Computed values

| compound | space group | case | experiment | theory | remark | result |
|---|---|---|---|---|---|---|
| WMo3STe7 | Pm | +6.75% shear strain between [010] and [001] | - | DFT-LDA | - | density of states within about 0.4 eV of the Fermi level 0.348 states/eV per atom |
| B4N3P | P3m1 | - | - | r²SCAN+rVV10 | - | density of states within about 0.4 eV of the Fermi level 0.056 states/eV per atom |
| ordered Hf0.5Zr0.5N | C2/m | +1% uniaxial strain along [100] | - | optB88-vdW | - | density of states within about 0.4 eV of the Fermi level 0.317 states/eV per atom |
| Co6Ge4Si2Ti | P-6m2 | - | - | TPSS | - | density of states within about 0.4 eV of the Fermi level 0.676 states/eV per atom |
| Al6Co2RhRu3 | Cm | -1.2% biaxial strain in the (001) plane | - | GGA-PBEsol | doubtful | density of states within about 0.4 eV of the Fermi level 0.464 states/eV per atom |
| ThCr2Si2-type Co2LaP2 | I4/mmm | spins alternating (001) planes | Co2LaP2 (I4/mmm): ordered moment = 0.46 μB (single crystal, for Co, 2 K, spontaneous magnetisation per Co) | r²SCAN | - | density of states within about 0.4 eV of the Fermi level 0.644 states/eV per atom; largest spin moment on one atom 0.507 μB |
| B6CoFe2Ni3 | Amm2 | -0.75% biaxial strain in the (010) plane | - | revTPSS | - | density of states within about 0.4 eV of the Fermi level 0.417 states/eV per atom; spin polarisation near the Fermi level -7.06 %; largest spin moment on one atom 1.241 μB |
| MoS8Sn3 | R-3m | - | - | r²SCAN | - | density of states within about 0.4 eV of the Fermi level 0.445 states/eV per atom |
| AlCo2Ta | P4/mmm | spins alternating (110) planes | AlCo2Ta (Fm-3m): ordered moment = 0.75 μB (for Co) | GGA-PBEsol | - | density of states within about 0.4 eV of the Fermi level 0.936 states/eV per atom; largest spin moment on one atom 0.000 μB; energy relative to the ferromagnetic start -5.83 meV per Co atom |
| Co2NiSi6 | C2/c | - | - | r²SCAN | - | density of states within about 0.4 eV of the Fermi level 0.217 states/eV per atom |
| Nb3TaO8 | C222 | -1% biaxial strain in the (100) plane | - | GGA-PBEsol | doubtful | density of states within about 0.4 eV of the Fermi level 0.206 states/eV per atom |
| W2MoReSe8 | P3m1 | -0.75% biaxial strain in the (10-10) plane | - | PBE+D3(BJ) | - | density of states within about 0.4 eV of the Fermi level 0.252 states/eV per atom; largest spin moment on one atom 0.004 μB; energy relative to the unstrained cell 1.105 meV/atom; mean in-plane stress, positive in tension -1.029 GPa |